A two-dimensional crystal of BO₂N (uniaxial strain ε_yy = +1%, y in-plane and ⊥ shortest lattice vector) was studied in rev-vdW-DF2 (remark: without LO-TO splitting), where its highest zone-center phonon equals 1284 cm-1. Within DFT-PBEsol, Ta₂O₅ in #65 (-1.6% isotropic strain within the (001) plane) (remark: without LO-TO splitting) is found to have a highest zone-center phonon of 922 cm-1. Within MACE-MPA-0 (machine-learned potential), ordered HgSe₀.₅Te₀.₅ in #160 (under an applied pressure of 3 GPa) (remark: without LO-TO splitting) is found to have a highest zone-center phonon of 150 cm-1. TaTiN2 in Amm2 was studied in MACE-MPA-0 (machine-learned potential) (remark: without LO-TO splitting), where its highest zone-center phonon equals 554 cm-1. Within GFN1-xTB (tight binding), B4PAs2Sb in Pmm2 (remark: without LO-TO splitting) is found to have a highest zone-center phonon of 735 cm-1. Within PET-MAD-S 1.6 (machine-learned potential), GaMg₃As in #221 (remark: without LO-TO splitting) is found to have a highest zone-center phonon of 417 cm-1. Experimentally, unstrained MgO (rocksalt, Fm-3m) has a highest zone-centre phonon of 401 cm⁻¹ (powder, IR absorption). MgO (under biaxial strain of +3% in the (111) plane, other dimensions fixed) was studied in DFT (LDA) (remark: without LO-TO splitting), where its highest zone-center phonon equals 352 cm-1. HfC in #225 (constrained to the TiC lattice) was studied in DFT-PBEsol (remark: without LO-TO splitting), where its highest zone-center phonon equals 650 cm-1. In the lab, CdS (F-43m) shows a highest zone-centre phonon of 246 cm⁻¹ (film, 4.1 nm, 100 K, in situ resonant Raman). Within DFT-PBE, zinc-blende CdS (-1.5% isotropic strain within the (001) plane) (remark: without LO-TO splitting) is found to have a highest zone-center phonon of 226 cm-1. MgZnO2 in R-3m (-4.5% biaxial strain in the (0001) plane, other dimensions held) was studied in DFT-PBEsol (remark: without LO-TO splitting), where its highest zone-center phonon equals 602 cm-1. PbSrTi2O6 in P4mm was studied in SevenNet-l3i5 (machine-learned potential) (remark: without LO-TO splitting), where its highest zone-center phonon equals 769 cm-1. Within SevenNet-0 (machine-learned potential), Ta₂HfCN₂ in #156 (remark: without LO-TO splitting) is found to have a highest zone-center phonon of 514 cm-1. beta-MoGe₂ in #139 (-0.5% isotropic strain within the (001) plane) was studied in PET-OMat-S (machine-learned potential) (remark: without LO-TO splitting), where its highest zone-center phonon equals 242 cm-1. Within SevenNet-0+D3(BJ) (machine-learned potential), CdCs₂Te₂O₆ in #166 (remark: without LO-TO splitting) is found to have a highest zone-center phonon of 733 cm-1. MoIrSi in F-43m was studied in DFT-PBE (remark: without LO-TO splitting), where its highest zone-center phonon equals 284 cm-1. As measured, Cs2TeCl6 (Fm-3m) has a highest zone-centre phonon of 289 cm⁻¹ (single crystal, Raman). vacancy-ordered double perovskite Cs₂TeCl₆ was studied in DFT-PBEsol (remark: without LO-TO splitting), where its highest zone-center phonon equals 280 cm-1. Within vdW-DF-cx, RuMo in #187 (under an applied pressure of 7.5 GPa) (remark: without LO-TO splitting) is found to have a highest zone-center phonon of 188 cm-1. Within PET-OMat-S (machine-learned potential), Ta3Nb2C5 in C2/m (remark: without LO-TO splitting) is found to have a highest zone-center phonon of 631 cm-1. TiVC₂ in #187 was studied in DFT-r2SCAN (remark: without LO-TO splitting), where its highest zone-center phonon equals 741 cm-1. Within rigid-ion Morse (force field), Zr2GeO6 in I4/mmm (remark: without LO-TO splitting) is found to have a highest zone-center phonon of 906 cm-1. Within GFN1-xTB (tight binding), CaF2-type CoSi₂ (+1% uniaxial deformation along [111]) (remark: without LO-TO splitting) is found to have a highest zone-center phonon of 335 cm-1. Mn₂CaPAs in #156 was studied in MACE-MPA-0 (machine-learned potential) (remark: without LO-TO splitting), where its highest zone-center phonon equals 328 cm-1. TaBaO₃ in #221 (under biaxial strain of +3% in the (111) plane, other dimensions fixed) was studied in DFT-PBE (remark: without LO-TO splitting), where its highest zone-center phonon equals 466 cm-1. CeSrO₃ in #156 (+0.8% isotropic strain within the (0001) plane) was studied in DFT-PBE (remark: without LO-TO splitting), where its highest zone-center phonon equals 496 cm-1.